formula	symmetry	system	theory	result	expt.
BiNbLi2Se6	R-3	P = 1.5 GPa	PBEsol	V/N 21.4 Å^3/atom	-
SiGe3C4	P-43m	+1.5% (111) biaxial strain	MACE-MPA-0 (machine-learned potential)	E(ε) − E(0) 6.777 meV atom⁻¹; ⟨σ∥⟩ (tension positive) 5.992 GPa	-
Ru8Nb4TaTi3	P4mm	P = 8 GPa	r²SCAN	ΔV/V0 -3.074 %	-
SnCsCl3	Pm-3m	in the CsSnBr3 lattice	HSE06	theoretical band-gap energy 2.08 eV	unstrained SnCsCl3 (cubic perovskite, Pm-3m): band gap 2.83 eV (powder, 300 K, UV-visible diffuse reflectance)
ZnSiO3 ilmenite	-	-	PBEsol	theoretical band-gap energy 3.85 eV	-
BN	F-43m	-	rev-vdW-DF2	V/N 5.9 Å^3/atom	volume 5.91 Å³/atom (diffraction)
NbAgO3	Fd-3m	-	HSE06	theoretical minimum direct energy gap 3.141 eV	NbAgO3 (Pbcm): band gap 2.8 eV (polycrystal, UV-vis absorption)
ZnPt5As	P4/mmm	-	PBE	electronic DOS in a window of about ±0.2 eV centered on the Fermi energy 0.461 states/eV per atom	-
Sr2SeSO2	Cc	+3% biaxial strain in the (001) plane, other dimensions held	PBE+D4	E(ε) − E(0) 14.81 meV atom⁻¹; ⟨σ∥⟩ (tension positive) 3.368 GPa	-
Sn8AuSb	C222	P = 4 GPa	r²SCAN	distance from antimony to the furthest atom in its first coordination sphere 3.139 Å; ΔV/V0 -6.426 %	-
Ge5Si3	P3m1	-	PBE0	theoretical minimum direct energy gap 1.715 eV	-
cristobalite-type BPO4	I-4	+0.75% biaxial strain in the (001) plane	r²SCAN	V/N 10.6 Å^3/atom	unstrained BPO4 (I-4): volume 10.38 Å³/atom (diffraction)
Cd5S3Se2	R3m	-	r²SCAN	theoretical band-gap energy 1.11 eV	-
NiCoO4	-	two-dimensional crystal, uniaxial Δa/a0 = -2%, with a the shortest lattice vector	PBEsol	transverse in-plane strain ε_trans 0.563 %	-
In2YAlN4	Cm	-	revPBE	average electron effective mass 0.15 m_0	-
NbC	P-6m2	on the lattice of NbN	MACE-MPA-0 (machine-learned potential)	Hill-averaged shear modulus GH 75.68 GPa; VRH Young's modulus 215.6 GPa; stiffness matrix element C11 576.2 GPa; stiffness matrix element C12 432.9 GPa; stiffness matrix element C13 380.7 GPa; stiffness matrix element C33 751.7 GPa	unstrained NbC (B1, Fm-3m): shear modulus 188 GPa (300 K); unstrained NbC (Fm-3m): Young's modulus 429 GPa (polycrystal, 300 K, nanoindentation)